According to r²SCAN+rVV10, the (01-12) surface of AcMgAgSb2 [P3m1] has a surface energy of 0.66 J/m2. According to r²SCAN+rVV10, manganese ditelluride [P-3m1, no. 164] has a volume of 26.5 Å³/atom. As measured, MnTe2 (Pa-3) has a volume of 27.89 Å³/atom (diffraction). At the r²SCAN level, InGa3N4 [Pmc21] shows a shear modulus of 94 GPa and a Young's modulus of 241 GPa. At the r²SCAN level, a (111)-oriented chalcopyrite copper iron selenide surface (remark: may be polar) shows a surface energy of 0.51 J/m2.